First-principles data

Zr₄Ba₄O₁₁ (space group No. 38) by r2SCAN => atomic volume 15.7 Å3/atom
CaK₂I₄ (space group No. 139) by PBEsol => atomic volume 45.6 Å3/atom
Zn₃Ga₂RuLu₃ (space group No. 189) by r2SCAN => atomic volume 18.6 Å3/atom
cubic perovskite potassium metatantalate, (110)-plane biaxial strain: -2% by MACE-MPA-0 (machine-learned potential) => atomic volume 12.7 Å3/atom [measured: unstrained KTaO3 (Pm-3m): volume = 12.69 Å³/atom (298 K, diffraction)]
Cu₃FeF₇ (space group No. 65) by r2SCAN => atomic volume 11.8 Å3/atom
Ag₅Pt₃ (space group No. 65) by PBEsol => atomic volume 15.9 Å3/atom
W2B (space group I4/mcm), -0.75% uniaxial strain along [001] by HSE06 => atomic volume 12.2 Å3/atom [measured: unstrained W2B (I4/mcm): volume = 12.26 Å³/atom (diffraction)]
Bi₂ZrTi₃P₂ (space group No. 187), P3m1 ordering, 23% unlike pairs by r2SCAN => atomic volume 19.6 Å3/atom
FeLiNa₂H₆ (space group No. 164), moments aligned in the same direction by r2SCAN => atomic volume 10.8 Å3/atom
iridium triiodide (IrI₃) (space group No. 162) by r2SCAN+rVV10 => atomic volume 33.8 Å3/atom
HfZrS2Se2 (space group P3m1) by r2SCAN+rVV10 => atomic volume 24.0 Å3/atom
Al₄RhLaSi₂ (space group No. 123) by LDA => atomic volume 17.5 Å3/atom
ZnCd₃SSe₃ (space group No. 156) by HSE06 => atomic volume 26.7 Å3/atom
osmium(IV) chloride (OsCl₄) (space group No. 65) by BEEF-vdW => atomic volume 26.6 Å3/atom
HgCu₂SiSeS₂Te (space group No. 8), uniaxial strain ε = +2% along [001] by PBEsol => atomic volume 21.7 Å3/atom
BaAl2ZrO6 (space group P4/mmm), at 20 GPa by PET-OMAD-S (machine-learned potential) => atomic volume 9.6 Å3/atom